{"compound": "tantalum tungsten carbide (Ta3W2C5)", "space_group": "I4/mmm", "system": "at p = 2 GPa", "method": "PET-OMAD-S (machine-learned potential)", "volume [Å³/atom]": 11}
{"compound": "hexagonal GaN", "system": "+3% equibiaxial strain in (0001)", "method": "GGA-PBE", "energy relative to the unstrained cell [meV/atom]": 24.27, "mean in-plane stress, positive in tension [GPa]": 10.55}
{"compound": "zirconium tantalum nitride (ZrTaN2)", "space_group": "P-6m2", "method": "LDA", "formation energy [eV/atom]": -1.8}
{"compound": "Sn2AsBr", "space_group": "Amm2", "system": "+3% axial strain in the [100] direction", "method": "rev-vdW-DF2", "remark": "doubtful", "density of states within about 0.2 eV of the Fermi level [states/eV per atom]": 0.099}
{"compound": "molybdenum niobium nitride (MoNbN2)", "space_group": "P321", "method": "MACE-MPA-0 (machine-learned potential)", "elastic constant C44 [GPa]": 64.05}
{"compound": "NaTiS2", "space_group": "R-3m", "expt.": "volume = 17.87 Å³/atom (diffraction)", "method": "GGA-PBEsol", "volume [Å³/atom]": 18}
{"compound": "BaLaAg10 intermetallic", "space_group": "Pmmm", "method": "GGA-PBEsol", "density of states within about 0.4 eV of the Fermi level [states/eV per atom]": 0.467}
{"compound": "VSe", "space_group": "Cmcm", "method": "GGA-PBEsol", "longest distance from Se to its first shell of neighbours [Å]": 2.566}
{"compound": "InGaP2", "space_group": "P3m1", "expt.": "InGaP2 (alloy, F-43m): band gap = 1.9 eV (295 K)", "method": "GGA-PBE", "calculated smallest direct gap [eV]": 0.492}
{"compound": "In2PAs", "space_group": "P-4m2", "method": "revPBE+D3(BJ)", "remark": "without LO-TO splitting", "highest zone-center phonon frequency [cm-1]": 307}
{"compound": "aluminum niobium oxide (AlNbO4)", "space_group": "P-4m2", "system": "at p = 10 GPa", "method": "MS2", "calculated smallest direct gap [eV]": 2.516}
{"compound": "lead hafnium zirconium oxide (Pb2HfZrO6)", "space_group": "P4/mmm", "method": "rSCAN", "remark": "doubtful: it includes the strain energy of another functional's geometry", "formation energy [eV/atom]": -2.8}